DFT results

Calculations on aluminum nitride (AlN) with GGA-PBE yield a me* of 0.29 mₑ.
With GGA-PBEsol, we obtain for gallium phosphide (GaP) (remark: without LO-TO splitting) a highest-frequency Γ mode without LO–TO splitting of 357 cm-1. Measurements on it find a highest zone-centre phonon of 364.2 cm⁻¹ (far-infrared ellipsometry).
With optB88-vdW, we obtain for L12 NbIr₃ (on the lattice of HfIr3) a D(E) averaged from about 0.2 eV below to about 0.2 eV above EF of 0.438 states/eV per atom and a mean magnitude of the group velocity on the Fermi surface of 5.799 10⁵ m/s.
With PET-OMat-S (machine-learned potential), we obtain for cadmium cyanamide (CdCN₂) (R3̄m) an orientation-averaged phonon thermal conductivity at room temperature of 4.067 W/(m K), a lattice thermal conductivity κ⊥ (normal to c) at room temperature of 3.430 W/(m K), a lattice thermal conductivity parallel to c (300 K) of 5.342 W/(m K) and an isotropic average of the lattice thermal conductivity tensor at room temperature in the absence of isotopic disorder of 4.087 W/(m K).